infinite-layer CaCuO2, +1% biaxial strain in the (100) plane
functional: r2SCAN
remark: without LO-TO splitting
highest optical phonon frequency at Γ: 617 cm⁻¹
measured: CaCuO2 (infinite-layer, P4/mmm): highest zone-centre phonon = 573 cm⁻¹ (film, 300 K, infrared reflectivity)

AgAlTe2 [R-3m]
functional: r2SCAN
remark: without LO-TO splitting
highest optical phonon frequency at Γ: 307 cm⁻¹

InAl5P6 [P3m1]
functional: PBEsol
bulk elastic modulus: 83 GPa

CdHgC4N4Se2S2 [C2]
functional: PBEsol
remark: doubtful
orientationally averaged effective hole mass (harmonic average): 2.647 mₑ

InAl2PAs2 [I-4m2]
functional: PBEsol
average volume per atom: 23.6 A^3/atom

LiK2BiBr6 [R3]
functional: r2SCAN
average electron effective mass: 0.79 mₑ

zirconium diselenide (ZrSe2) [R-3m], at 1 GPa
functional: r2SCAN0
calculated E_g^dir: 2.715 eV
measured: ZrSe2 (P-3m1) at ambient pressure: smallest direct gap = 1.61 eV

TeSe2 [C2]
functional: rev-vdW-DF2
formation energy: -0.02 eV/atom

V5Ru [Cmmm]
functional: r2SCAN
cell parameter a: 4.231 angstrom
b-axis lattice constant: 8.945 angstrom
lattice parameter c: 4.167 angstrom
theoretical density: 7.493 g/cm³
average distance from each atom to its closest neighbor: 2.558 angstrom
shortest bond length from V to its first coordination sphere: 2.545 angstrom

cadmium metaniobate (CdNb2O6) [C2/m]
functional: r2SCAN
formation energy: -2.59 eV/atom

germanium monoselenide (GeSe) [P3m1]
functional: r2SCANh
calculated E_g^dir: 1.586 eV
measured: GeSe (orthorhombic layered, Pnma): smallest direct gap = 1.21 eV (300 K, photoreflectance)

Ti4Ta4SiGe3 [Amm2]
functional: PBEsol
lowest optical phonon frequency at Γ (imaginary shown as negative): -47.17 cm⁻¹

NbPtSi [P4/nmm]
functional: LDA
average volume per atom: 15.1 A^3/atom
measured: NbPtSi (Pnma): volume = 15.00 Å³/atom (diffraction)

SrAuSn2Si [I4mm]
functional: PBEsol
bulk elastic modulus: 69 GPa

Zn2Ge2PAs3 [C2]
functional: TASK
remark: doubtful
average electron effective mass: 0.22 mₑ

galena (lead(II) sulfide) [Fm-3m]
functional: HSE06
calculated E_g^dir: 0.807 eV
measured: smallest direct gap = 0.41 eV (rocksalt, 300 K, direct)

Hf2ZnN [P63/mmc], at 3 GPa
functional: r2SCAN
average volume per atom: 15.2 A^3/atom

LaFBr2 [P6_3/mmc], -1.5% uniaxial strain along [11-20]
functional: DSH
calculated electronic band gap: 6.45 eV

GaCoF6 [R-3]
functional: PBEsol
elastic stiffness constant C13: 30.51 GPa
elastic stiffness constant C33: 118.2 GPa
elastic stiffness constant C44: 57.05 GPa
highest spin magnetic moment among all atomic sites: 3.090 Bohr magnetons
isotropic Poisson ratio (VRH): 0.089
polycrystalline P-wave velocity: 4.540 km s⁻¹

Cu3Sc3SeS5 [P31m]
functional: r2SCAN
remark: doubtful
orientationally averaged effective hole mass (harmonic average): 0.596 mₑ

Cs2NaLiMn2Te4 [C222]
functional: PBEsol
remark: not the ground state
isotropic Poisson ratio (VRH): 0.256
polycrystalline P-wave velocity: 2.738 km s⁻¹
transverse wave speed c_T in a polycrystalline solid: 1.568 km s⁻¹
elastic Debye temperature θ_D: 162.8 K

BaSrPd2Si2Ge4 [Amm2]
functional: HSE12+SOC
D(E) averaged from about 0.4 eV below to about 0.4 eV above E_F: 0.292 states/eV per atom

Sr2CoAuN [P4/mmm]
functional: r2SCAN
cell parameter a: 5.398 angstrom
lattice parameter c: 3.525 angstrom
theoretical density: 7.196 g/cm³
average distance from each atom to its closest neighbor: 2.429 angstrom

HfCu5Al4 [P4/mmm]
functional: r2SCAN+SOC
average volume per atom: 13.6 A^3/atom

TaNbAsSb [Pmm2]
functional: PET-OMAD-S (machine-learned potential)
G_VRH: 72.79 GPa
Hill-averaged Young's modulus: 188.6 GPa
isotropic Poisson ratio (VRH): 0.295
polycrystalline P-wave velocity: 4.933 km s⁻¹
transverse wave speed c_T in a polycrystalline solid: 2.659 km s⁻¹
elastic Debye temperature θ_D: 331.4 K

CaPdH6 [R-3m]
functional: PBEsol
elastic stiffness constant C13: 22.34 GPa
elastic stiffness constant C33: 79.87 GPa
elastic stiffness constant C44: 25.59 GPa
isotropic Poisson ratio (VRH): 0.226
polycrystalline P-wave velocity: 4.793 km s⁻¹
transverse wave speed c_T in a polycrystalline solid: 2.852 km s⁻¹

Fr2ZnCdI6 [P-3m1]
functional: AM05
calculated E_g^dir: 2.040 eV

Al5N2As3 [Imm2], on the lattice of Ga5N2As3
functional: r2SCAN
lowest optical phonon frequency at Γ (imaginary shown as negative): 96.02 cm⁻¹

PbSi5C2 [Amm2]
functional: r2SCAN
lowest optical phonon frequency at Γ (imaginary shown as negative): 72.93 cm⁻¹

CsTlZrBr6 [R3]
functional: r2SCAN
calculated electronic band gap: 3.02 eV

orthorhombic antimony sulfide
functional: HSE06+D3(BJ)
remark: without LO-TO splitting
highest optical phonon frequency at Γ: 357 cm⁻¹

SnSi3 [Pmmn]
functional: AM05
remark: without LO-TO splitting
highest optical phonon frequency at Γ: 490 cm⁻¹